We ran PBEsol on a (010) slab of SnAg5 (roughly 9 Å in thickness, corresponding to a {110} face of the cubic parent) and found that its lattice constant a is 5.052 Å, its lattice constant b is 5.065 Å, its mean distance to the nearest neighbour is 2.798 Å and its height between the outermost atoms is 7.030 Å.
We ran r2SCAN on substitutional Ga on the Al site in AlPdPt2 [Fmmm, no. 69] (substitution level 1/8) and found that its lattice constant a is 7.658 Å, its lattice constant b is 7.701 Å, its lattice constant c is 7.969 Å, its mean distance from the doped site to its 12 nearest neighbours is 2.768 Å and its change in volume per atom is 0.166 %.
When Nb3AsP2 [Fdd2] is calculated with PBEsol, the lattice constant a is 4.755 Å, the lattice constant b is 14.26 Å, the lattice constant c is 11.37 Å, the density is 7.162 g/cm³, the mean distance to the nearest neighbour is 2.531 Å and the shortest distance between two atoms is 2.518 Å.
When SnAsS [P-1] is calculated with HSE06+D3, the lattice constant a is 4.747 Å, the lattice constant b is 6.625 Å, the lattice constant c is 6.170 Å, the density is 4.443 g/cm³, the mean distance to the nearest neighbour is 2.448 Å and the mean distance from Sn to its 4 nearest neighbours is 2.541 Å.
When NiBa2N2 [I4/mmm, no. 139] is calculated with HSE06, the lattice constant a is 4.097 Å, the lattice constant c is 12.81 Å, the density is 5.583 g/cm³, the mean distance to the nearest neighbour is 2.153 Å and the shortest distance between two atoms is 1.743 Å.
We ran PBEsol on substitutional Al on the Ge site in GeBiTe3 [P-1, no. 2] (substitution level 1/6) and found that its lattice constant a is 4.219 Å, its lattice constant b is 6.081 Å, its lattice constant c is 11.96 Å, its mean distance from the doped site to its 6 nearest neighbours is 2.873 Å and its change in volume per atom is 0.138 %.
We ran r2SCAN on substitutional F on the O site in Rh3CaO4 [Pm-3n, no. 223] (substitution level 1/16) and found that its lattice constant a is 5.699 Å, its mean distance from the doped site to its 3 nearest neighbours is 2.112 Å and its change in volume per atom is 0.916 %.
We ran r2SCAN on GaZn4Ba5 [P4/mmm, no. 123] and found that its lattice constant a is 4.076 Å, its lattice constant c is 20.43 Å, its density is 4.981 g/cm³, its mean distance to the nearest neighbour is 3.524 Å and its shortest distance between two atoms is 3.514 Å.
When Pt3In2 [P63/mmc] is calculated with r2SCAN, the lattice constant a is 5.611 Å and the lattice constant c is 13.83 Å. Measurements on Pt3In2 (P63/mmc) find a = 5.576, c = 13.692 Å (hexagonal Pt3Tl2 type, 300 K, x-ray powder diffraction).
When Ni2PtSi4 [R-3m, no. 166] is calculated with r2SCAN, the lattice constant a is 3.667 Å, the lattice constant c is 24.44 Å, the density is 7.436 g/cm³, the mean distance to the nearest neighbour is 2.339 Å and the shortest distance between two atoms is 2.274 Å.
We ran r2SCAN on V substituting for Pd (11-fold site) in Pd2Ge [P31m] (1 in 18) and found that its lattice constant a is 6.655 Å, its lattice constant c is 3.560 Å, its mean distance from the doped site to its 11 nearest neighbours is 2.850 Å and its change in volume per atom is 0.528 %.
When RuFe2Ga [F-43m] is calculated with r2SCAN, the lattice constant a is 5.894 Å.
We ran r2SCAN on ordered In0.5Al0.5Sb [Pm, no. 6] and found that its lattice constant a is 7.788 Å, its lattice constant b is 4.495 Å and its lattice constant c is 11.01 Å.
When Fe substituting for Hg in Cu2HgSiS4 [Pmn21] (1 in 4) is calculated with HSE06, the lattice constant a is 7.584 Å, the lattice constant b is 6.498 Å, the lattice constant c is 6.257 Å, the mean distance from the doped site to its 4 nearest neighbours is 2.402 Å and the change in volume per atom is -1.393 %.
When In4N2AsSb [Pmm2] is calculated with r2SCAN, the lattice constant a is 3.906 Å, the lattice constant b is 8.032 Å and the lattice constant c is 5.754 Å.
When Sn2Sc6S [P-3m1, no. 164] is calculated with r2SCAN, the lattice constant a is 6.538 Å, the lattice constant c is 5.349 Å, the density is 4.522 g/cm³, the mean distance to the nearest neighbour is 2.616 Å and the mean distance from Sn to its 12 nearest neighbours is 3.237 Å.
When Y2CuO4 [Cmce] is calculated with r2SCAN, the lattice constant a is 11.75 Å, the lattice constant b is 5.447 Å, the lattice constant c is 5.446 Å, the density is 5.819 g/cm³, the mean distance to the nearest neighbour is 2.098 Å and the shortest distance between two atoms is 1.946 Å.
When substitutional Mo on the Hf site in CuPdHf2 [P4/mmm, no. 123] (substitution level 1/16) is calculated with r2SCAN, the lattice constant a is 3.264 Å, the lattice constant c is 6.471 Å, the mean distance from the doped site to its 14 nearest neighbours is 3.002 Å and the change in volume per atom is -0.708 %.
When substitutional Ir on the Co site (site 2 of 3) in Co3RuSr2Ge4 [C222, no. 21] (substitution level 1/9) is calculated with r2SCAN, the lattice constant a is 5.783 Å, the lattice constant b is 5.785 Å, the lattice constant c is 10.80 Å, the mean distance from the doped site to its 4 nearest neighbours is 2.427 Å and the change in volume per atom is 0.872 %.
When Au2YMg [P63/mmc, no. 194] is calculated with r2SCAN, the lattice constant a is 4.636 Å, the lattice constant c is 9.049 Å, the density is 10.00 g/cm³, the mean distance to the nearest neighbour is 2.848 Å and the shortest distance between two atoms is 2.786 Å.
When P substituting for S (site 6 of 6) in Cd4Hg3S6Se [P1] (1 in 12) is calculated with r2SCAN, the lattice constant a is 4.164 Å, the lattice constant b is 9.475 Å, the lattice constant c is 10.29 Å, the mean distance from the doped site to its 4 nearest neighbours is 2.481 Å and the change in volume per atom is -0.202 %.
When Rh4FeSi2 [R-3m, no. 166] is calculated with r2SCAN, the lattice constant a is 4.066 Å and the lattice constant c is 19.99 Å.
When substitutional Au on the Mg site in ordered Mg0.4Cd0.6S0.2Te0.8 [Cm, no. 8] (substitution level 1/6) is calculated with r2SCAN, the lattice constant a is 7.753 Å, the lattice constant b is 22.61 Å, the lattice constant c is 4.483 Å, the mean distance from the doped site to its nearest neighbour is 2.472 Å and the change in volume per atom is -0.634 %.
When Hg substituting for Cd (site 6 of 6) in CdS [Cm] (1 in 18) is calculated with r2SCAN, the lattice constant a is 7.207 Å, the lattice constant b is 4.161 Å, the lattice constant c is 20.49 Å, the mean distance from the doped site to its 4 nearest neighbours is 2.568 Å and the change in volume per atom is 0.155 %.
When AuFe4Ti [F-43m, no. 216] is calculated with PBEsol (remark: doubtful), the lattice constant a is 6.671 Å.
When substitutional Ag on the Mg site in Y3Mg4Sr [P4/mmm, no. 123] (substitution level 1/16) is calculated with r2SCAN, the lattice constant a is 5.505 Å, the lattice constant c is 7.736 Å, the mean distance from the doped site to its 14 nearest neighbours is 3.566 Å and the change in volume per atom is -1.164 %.
When substitutional Sc on the vanadium site (6-fold site) in V2NbHfO8 [Cm, no. 8] (substitution level 1/6) is calculated with r2SCAN, the lattice constant a is 12.63 Å, the lattice constant b is 3.871 Å, the lattice constant c is 6.681 Å, the mean distance from the doped site to its 6 nearest neighbours is 2.104 Å and the change in volume per atom is 1.273 %.
When Nb3Ti3GeSi2 [P-62m, no. 189] is calculated with r2SCAN, the lattice constant a is 6.850 Å, the lattice constant c is 3.557 Å, the density is 6.332 g/cm³, the mean distance to the nearest neighbour is 2.594 Å and the shortest distance between two atoms is 2.507 Å.
We ran r2SCAN on YRhIn [P-62m] and found that its lattice constant a is 7.468 Å, its lattice constant c is 3.946 Å, its density is 8.015 g/cm³, its mean distance to the nearest neighbour is 2.848 Å and its shortest distance between two atoms is 2.743 Å.
When Fe substituting for Mo (site 3 of 4) in Hf2Mo2C3Si [P3m1] (25% Fe) is calculated with r2SCAN, the lattice constant a is 3.196 Å, the lattice constant c is 22.12 Å, the mean distance from the doped site to its 3 nearest neighbours is 1.907 Å and the change in volume per atom is -3.305 %.
When ordered Zr0.5Ti0.5Sb [P21, no. 4] is calculated with r2SCAN, the lattice constant a is 5.542 Å, the lattice constant b is 5.554 Å and the lattice constant c is 5.545 Å.
When substitutional As on the Te site (site 4 of 4) in ReMo2NbTe8 [Pmm2, no. 25] (substitution level 1/32) is calculated with r²SCAN+rVV10, the lattice constant a is 3.564 Å, the lattice constant b is 14.02 Å, the lattice constant c is 6.148 Å, the mean distance from the doped site to its 3 nearest neighbours is 2.531 Å and the change in volume per atom is -1.155 %.